[DFT-r2SCAN] LaMgSn in Pnma, (013) surface: workfunction = 3.3 eV
[rev-vdW-DF2] GaO3Sb in R-3, no. 148: crystal density = 5.26 g cm⁻³, energy relative to the most stable decomposition products = 34 meV atom⁻¹
[DFT-r2SCAN] Ca2CoSi in R3m, no. 160: E_form = -0.3 eV per atom
[r²SCAN+rVV10] Mg8Se2S5Cl2 in Immm: crystal density = 3.00 g cm⁻³, energy relative to the most stable decomposition products = 27 meV atom⁻¹, cohesion energy = 3.94 eV per atom
[DFT-r2SCAN] sulvanite-type copper tantalum selenide in P-43m, no. 215: E_form = -0.6 eV per atom
[r²SCAN+rVV10] In2S2Se in Cm, no. 8: volume = 24 Å³/atom
[r²SCAN+rVV10] CaMgP8 in P-1, no. 2: compression modulus = 59 GPa
[r²SCAN+rVV10] nickel(II) selenate in Cmcm, no. 63: compression modulus = 91 GPa
[r²SCAN+rVV10] tripotassium tetracyanocuprate (10-10) in R3c, no. 161: E_surf = 0.4 J m⁻²
[DFT-r2SCAN] Mn2Ir3Ga in P4/mmm: maximum magnetic moment on an individual atom = 3.73 μB, μ_0M_s = 0.00 T, abs((N_↑ − N_↓)/(N_↑ + N_↓)) at E_F = 0.00 %, FM stabilisation energy against the most favourable competing order = -23 meV per magnetic atom
[DFT-HSE06] HKO3Te in P21/c, no. 14: calculated minimum direct energy gap = 4.48 eV, calculated fundamental gap including spin–orbit effects = 3.64 eV
[r²SCAN+rVV10] MoO7Te2 in Pmn21, no. 31: crystal density = 4.98 g cm⁻³, energy relative to the most stable decomposition products = 40 meV atom⁻¹, cohesion energy = 4.57 eV per atom
[DFT-r2SCAN] ZnGeP2 in P-4m2: compression modulus = 85 GPa [experiment: ZnGeP2 (I-42d): bulk modulus 79 GPa (energy-dispersive x-ray diffraction in a diamond anvil cell)]
[DFT-r2SCAN] CuLa2Te in R-3m, no. 166: calculated VBM–CBM gap = 0.0 eV
[DFT-HSE06] O6SbTaZn in P42nm, no. 102: net magnetic moment μ = 0.0 μB/atom
[DFT-HSE06] AlBeMgP5Si2 in P1, no. 1: volume = 19 Å³/atom
[r²SCAN+rVV10] O2Rb2Zn in Ibam, no. 72: crystal density = 4.85 g cm⁻³, energy relative to the most stable decomposition products = -15 meV atom⁻¹, cohesion energy = 3.28 eV per atom
[DFT-HSE06] BaSnGe in P3m1: calculated minimum direct energy gap = 0.14 eV
[DFT-r2SCAN] FeMn5N2 in Cmmm, no. 65: compression modulus = 122 GPa
[DFT-r2SCAN] Tc2TiV2 in P4/mmm, no. 123: volume = 14 Å³/atom
[r²SCAN, against HSE06's band edges] Al3GeMgN5 in Cmc21, no. 36, B-for-Ge substitution: defect acceptor level above the valence band edge = 0.93 eV, distance of the deepest charge transition level from the closer band edge = 0.93 eV
[r²SCAN+U] Ti3SnO8 in Cmmm: crystal density = 4.97 g cm⁻³, energy relative to the most stable decomposition products = 28 meV atom⁻¹
[DFT-r2SCAN] Ti6BN3 in P21/m: volume = 11 Å³/atom
[DFT-HSE06] ordered Hf0.25Ti0.75O2 in P2/c, no. 13: E_form = -3.3 eV per atom